According to HSE06, chalcopyrite CuGaSe₂(110) surface (t_film = 17.7 Å) has a computed electronic band gap of 1.81 eV. As measured, bulk CuGaSe2 (I-42d) has a band gap of 1.68 eV (bulk).
According to PBE, a (010) film of FeNiB2 (about 9 Å thick (on the ordered crystal's own axes)) has a computed electronic band gap of 0.00 eV.
According to HSE06, Ba2CaPbZr4O12 [I4/mmm] has a computed electronic band gap of 4.98 eV.
At the vdW-DF-C09 level, In₂GaAs₃ [Cc, #9] shows a computed electronic band gap of 0.00 eV.
According to PBE, TiAlO₃(11-20) surface [R-3, #148] (t_film = 7.4 Å) has a computed electronic band gap of 0.00 eV.
According to PBEsol+D3(BJ), the (110) surface of zinc-blende InSb [F-43m] (13.8 Å film) has a computed electronic band gap of 0.47 eV. Measurements on bulk InSb (cubic, F-43m) find a band gap of 0.18 eV (300 K).
According to LDA (VWN), a 2D form of BiSbSeTe₂ [P2/m, #10] (1 layer thick) has a computed electronic band gap of 0.67 eV.
According to HSE06, rock-salt MgSe(110) surface [Fm-3m, #225] (t_film = 9.7 Å) has a computed electronic band gap of 1.61 eV. Experimentally, bulk MgSe (zinc blende, F-43m) has a band gap of 4.05 eV (300 K).
At the RPBE+D3 level, the (11-20) surface of trigonal BaSi2 [P-3m1] (6.1 Å film) shows a computed electronic band gap of 0.00 eV. Experimentally, bulk BaSi2 (orthorhombic, BaSi2 type, Pnma) has a band gap of 1.3 eV (300 K, indirect; one of two listed values).
According to HSEsol, MgZn4S5 [R3m] has a computed electronic band gap of 3.35 eV.
According to HSE06, the (11-20) surface of BeZn2SSe2 [P3m1] (3.8 Å film) has a computed electronic band gap of 4.18 eV.
At the PBE level, NbP(110) surface [I4₁md, #109] (t_film = 8.2 Å) (remark: doubtful: so small a gap may close between the k-points) shows a computed electronic band gap of 0.02 eV. When bulk NbP (non-centrosymmetric tetragonal, I41md) is measured, the band gap is 0 eV (metallic, no gap).